First-principles data

Q: What does LDA give for AgAuPbO2 (C2/c)?
A: The calculated band gap is 0.75 eV.

Task: estimate the HSE06 result for WIn3Te2 (No. 139).
Answer: mean density of states in a window of roughly ±0.2 eV centred on EF 0.495 states/eV per atom

Task: estimate the LDA result for AuIrWV (No. 47).
Answer: mean density of states in a window of roughly ±0.2 eV centred on EF 0.686 states/eV per atom and mean Fermi speed 3.930 10⁵ m/s

Q: What does r²SCAN-L give for α-copper(I) gallium oxide?
A: The atomic volume is 11.1 Å³ per atom.
When it is measured, the volume is 11.32 Å³/atom (diffraction).